| formula | symmetry | case | method | result | experiment |
|---|---|---|---|---|---|
| Lu5Mn6C9 | I-43m | double counting: fixed, kelvin: 600 | PBEsol+DMFT at 600 K with a fixed double counting | magnetic ions' share of the states at the poorer edge of the gap by DMFT, taken as 0 if there is no gap or a wide band sets it 0.0 %; mean lasting moment of the Mn atoms by DMFT 0.3 μB | - |
| Ruddlesden-Popper Sr₃Fe₂O₆ | - | - | r2SCAN+U | formation energy -2.55 eV per atom | formation enthalpy -684.6 kcal/mol (298 K) |
| defect chalcopyrite HgAl₂Se₄ | - | - | DFT-PBE | density 5.04 g/cm³; energy above competing phases -19 meV/atom; cohesive energy 3.20 eV/atom | HgAl2Se4 (spinel, Fd-3m): density 6.06 g/cm³ (metastable high-pressure phase, X-ray density) |
| BaCS3 | Pnma | - | r2SCAN+rVV10 | volume 24.5 Å³ per atom | - |
| Hf₂Zr₃Sb₄ | P6₃/mcm | - | DFT (r2SCAN) | volume 22.0 Å³ per atom | - |
| BiSCl | P21/m | - | hybrid DFT (HSE06) | calculated least direct gap 2.57 eV | BiSCl (Pnma): band gap 1.89 eV (experimental value quoted from Springer Materials) |
| LiYSn | P6₃/mmc | - | DFT (r2SCAN) | shear modulus 48 GPa; Young's modulus 112 GPa | - |
| ThGeTe | Pnma | - | hybrid DFT (HSE06) | calculated band gap 0.00 eV | - |